Computed values

Zn4TeS3 (P-43m, no. 215) by PBE+U+D3(BJ) -> mean electronic relative permittivity 6.552
Hf2Pd (I4/mmm, no. 139), V_Hf^{×} defect, cell size N_atoms = 27 by DFT-r2SCAN -> density of states within about 0.4 eV of the Fermi level 0.783 states/eV per atom
Ba2ZrTiO6 (Fm-3m, no. 225), O_i^{×} defect, 30-atom cell, chemical potentials of the pure elements by DFT-PBE -> formation energy 1.49 eV
GeO2, thin film exposing the (001) face, approximately 11 Å thick, with Se on the outermost O sites by DFT-PBE -> electron affinity 5.09 eV
4H-BaRuO3, V_Ru^{×} defect, cell size N_atoms = 40 by DFT-PBEsol -> mean outward shift of the defect site's first shell of neighbours 0.138 Å, largest shift of a host atom 0.403 Å
IrWO5 (Pm) by DFT-PBEsol -> density of states within about 0.4 eV of the Fermi level 0.273 states/eV per atom
Ga5P3As2 (Cm, no. 8), V_As^{×} defect (site 2 of 2), 30-atom cell, chemical potentials of the pure elements by DFT-PBEsol (remark: doubtful) -> formation energy 2.74 eV
TiPdSi2 (P2_1/m, no. 11), (010) surface plane, thickness t = 5.3 Å by DFT-PBE -> density of states within about 0.2 eV of the Fermi level 0.645 states/eV per atom
V4GaS8 (F-43m, no. 216) by DFT-PBEsol -> volume 16.7 Å³ per atom [lab value: volume 17.34 Å³/atom (diffraction)]
HfPtSi (Pnma, no. 62) by rev-vdW-DF2 -> theoretical band gap 0.00 eV
Fe4N (Pm-3m, no. 221) by PBE+U -> density of states within about 0.4 eV of the Fermi level 0.453 states/eV per atom, spin polarisation near the Fermi level -79.99 %, largest spin moment on one atom 3.195 μB [lab value: ordered moment 2 μB (perovskite type, for Fe, Fe(f) site)]
beta-GaSe (P63/mmc), C substituting for Ga, 1 in 16 by optB88-vdW (remark: doubtful: it includes the strain energy of another functional's geometry) -> substitution energy 4.93 eV
Cd2SSe (P4/mmm), (110) surface, 11.0 Å film by DFT-r2SCAN -> ionization potential 5.40 eV
Te5Se (P2, no. 3) by DFT-PBE -> lattice constant a 5.805 Å, lattice constant b 4.520 Å, lattice constant c 7.668 Å
In3GaSe3S (P3m1), neutral Ga interstitial, 32-atom cell, from the pure elements by PET-OMAD-S+D3(BJ) (machine-learned potential) -> formation energy 1.09 eV
Ti2CN (P4/mmm, no. 123), V_Ti^{×} defect (next to 4 C and 2 N), 32-atom cell, chemical potentials of the pure elements by WC (remark: doubtful: it includes the strain energy of another functional's geometry) -> formation energy 6.89 eV